Experimentally, unstrained Sn (I41/amd) has a volume of 27.05 Å³/atom (diffraction). Calculations on white tin (Sn) (-2% (001) biaxial strain) with PW91 yield a cell volume per atom of 28.1 Å³ per atom. Calculations on CsPbBr₂I (space group P4/mmm) (Pmmm ordering) with DFT (PBEsol) yield a cell volume per atom of 43.1 Å³ per atom. With MACE-MPA-0 (machine-learned potential), we obtain for the yttrium lutetium oxide Y₃LuO₆ (space group Cm) a cell volume per atom of 13.6 Å³ per atom. In experiments on Si3N4 (P63/m), the volume is 10.40 Å³/atom (295 K, diffraction). With DFT (PBE), we obtain for beta-Si₃N₄ (P63 before optimization) a cell volume per atom of 10.6 Å³ per atom.